PbSi2 in P-6m2; rSCAN; electronic DOS in a window of about ±0.4 eV centered on the Fermi energy 0.161 states/eV per atom
monoclinic lanthanum tantalate in P2/c, (010)-oriented surface, 5.7 Å slab; r2SCAN meta-GGA; valence band maximum below the vacuum level 7.09 eV
monoclinic HfTiS2Se2 in Pm, two-dimensional structure, 1L nanosheet; DFT-LDA (remark: doubtful); electronic DOS in a window of about ±0.2 eV centered on the Fermi energy 0.144 states/eV per atom
tetragonal Fe5Co4Ni in P4/mmm, (110)-oriented surface, 4.0 Å slab; DFT (PBEsol) (remark: doubtful); net magnetic moment μ 2.13 μ_B/atom
monoclinic ZrTi3O8 in Pm, neutral O vacancy defect (Vac_O) (site 3 of 8), 24-atom supercell; DFT (PBEsol); mean radial displacement of the defect's first coordination shell (positive outward) -0.096 Å; maximum atomic displacement in the host lattice 0.346 Å
fluorite-type Al2Cu, (110)-oriented surface, 6.1 Å slab; DFT-LDA; vacuum work function 4.62 eV
NiSi2 in Fm-3m, (110) surface, 5.8 Å film; DFT (PBE); electronic DOS in a window of about ±0.2 eV centered on the Fermi energy 0.496 states/eV per atom
fcc palladium; DFT-LDA; volume per atom 14.2 A^3/atom [lab value: volume = 14.71 Å³/atom (diffraction)]
rhombohedral Si4Ge3Sn in R3m, neutral Si antisite on the Ge site (Si_Ge) (site 2 of 3), 32-atom supercell, referenced to the pure elements; DFT (PBE); formation energy 0.08 eV
Bi3SbTe3Se3, two-dimensional structure; HSE06 hybrid DFT; EA 4.71 eV
D03 Fe3Co in Fm-3m; r²SCAN+rVV10; electronic DOS in a window of about ±0.2 eV centered on the Fermi energy 0.396 states/eV per atom; average band velocity magnitude at EF 5.486 10⁵ m/s; degree of spin polarisation around EF -36.23 %; max. atomic spin moment ms 2.805 Bohr magnetons
tetragonal CoNiSi4 in P4/mmm, neutral Ni vacancy defect (Vac_Ni), 24-atom supercell, referenced to the pure elements; DFT (PBEsol) (remark: doubtful: it includes the strain energy of another functional's geometry); formation energy 2.77 eV
WTaTe4 in P-6m2, Sc substituting for W, 11.1% Sc; rev-vdW-DF2; lattice constant a 3.626 Å; c 13.89 Å; mean dopant–neighbour distance over the 6 closest atoms 2.850 Å; relative change in volume per atom 0.620 %
KF, (001) film, about 14 Å thick, with Rb for the outermost K; r2SCAN meta-GGA (remark: doubtful); theoretical band gap 5.51 eV
CsLaZnTe3 in Cmcm; DFT (PBE); lattice constant a 4.601 Å; lattice parameter b 17.26 Å; c 12.25 Å; calculated density 4.916 g/cm³; avg. NN distance rNN 2.996 Å; mean interatomic distance between lanthanum and its 6 nearest neighbouring atoms 3.228 Å [lab value: a = 4.536, b = 16.62, c = 12.085 Å (153 K, diffraction, on the paper's own axes), density = 5.248 g/cm³ (orthorhombic, 153 K, calculated from X-ray cell)]
monoclinic CSi2N4 in P2_1/m, (010)-oriented surface, 6.9 Å slab; DFT (PBEsol); avg. NN distance rNN 1.528 Å; distance between the top and bottom atomic planes of the slab 5.906 Å; minimum nearest-neighbour distance 1.278 Å
cubic rubidium fluoride in Fm-3m, (001)-oriented surface, 10.9 Å slab; HSE06@PBE; valence band maximum below the vacuum level 7.42 eV
rhombohedral NiClI in R3m, two-dimensional structure, 1L nanosheet; PBE+D3(BJ); max. atomic spin moment ms 1.367 Bohr magnetons
monoclinic Cd4Se3Te in Cm, Br substitutional on Se (Br_Se) (site 2 of 3), substituted fraction x = 1/12; DFT-LDA; theoretical electronic gap between occupied and empty levels 0.000 eV
trigonal Tl4TiSnF12 in P-3m1, Pb substitutional on Tl (Pb_Tl) (site 2 of 2), substituted fraction x = 1/8; DFT-LDA; lattice constant a 5.876 Å; c 9.171 Å; mean dopant–neighbour distance over the 12 closest atoms 2.890 Å; relative change in volume per atom 0.540 %
hexagonal Sr4Al3GaGe4 in P-6m2; DFT (PBEsol); electronic DOS in a window of about ±0.4 eV centered on the Fermi energy 0.407 states/eV per atom; frequency of the highest optical mode at Γ in the computed cell 356.8 cm⁻¹
BaGa2As2 in P21/c; PBE0@PBE; theoretical band gap 2.28 eV
Mg3ZnO4 in Cmmm, neutral Zn-on-Mg antisite (site 2 of 2), 32-atom cell, from the pure elements; DFT-LDA (remark: doubtful: it includes the strain energy of another functional's geometry); formation energy 3.01 eV
Si2C3 in I-4m2, neutral He interstitial, 50-atom cell; HSE06@PBE; theoretical widest DOS gap near the Fermi level EF 2.414 eV; theoretical electronic gap between occupied and empty levels 2.414 eV
nickeline (nickel arsenide) in P6_3/mmc, (11-20)-oriented surface, 5.5 Å slab; DFT (PBEsol); γ_surf 1.28 J/m²
InGaO3 in R3c; BLYP (remark: doubtful: it includes the strain energy of another functional's geometry); formation energy referenced to the R-3c phases of In2O3 and Ga2O3 27.62 meV/atom
orthorhombic CuCrF4 in Cmmm, (100)-oriented surface, 6.8 Å slab; DFT (PBE); electronic DOS in a window of about ±0.2 eV centered on the Fermi energy 0.639 states/eV per atom; degree of spin polarisation around EF 43.84 %; max. atomic spin moment ms 2.817 Bohr magnetons
rhombohedral Li4AgInSn2 in R-3m; TPSS; electronic DOS in a window of about ±0.4 eV centered on the Fermi energy 0.276 states/eV per atom
tetragonal ZrWTe8 in P422, (110)-oriented surface, 9.1 Å slab; DFT (PBEsol); vacuum work function 4.05 eV
tetragonal GaAl2As3 in I-4m2, (100)-oriented surface, 8.1 Å slab; BLYP; EA 3.75 eV
orthorhombic cadmium antimonide in Pbca, (010)-oriented surface, 4.1 Å slab; vdW-DF-cx; EA 3.47 eV
hausmannite (trimanganese tetraoxide); DFT (PBEsol) (remark: not the ground state; doubtful: the moment doesn't fit the electron count, so bands are partly filled on this k-mesh); theoretical electronic gap between occupied and empty levels 0.000 eV